DFT results

formula & space group & method & mean atomic volume [Å³ per atom] & experiment \\
\hline
FeAlO$_3$ & R-3 & r²SCAN+U & 9.4 & FeAlO3 (Pna21): volume = 9.85 Å³/atom (298 K, diffraction) \\
In$_{24}$V$_7$SbO$_{56}$ & Fmm2 & r2SCAN & 12.0 & - \\
Mg$_3$Hg$_2$Se$_5$ & Imm2 & r²SCAN+rVV10 & 27.1 & - \\
LiScO$_2$ & I4$_1$/amd & HSE06 & 10.1 & - \\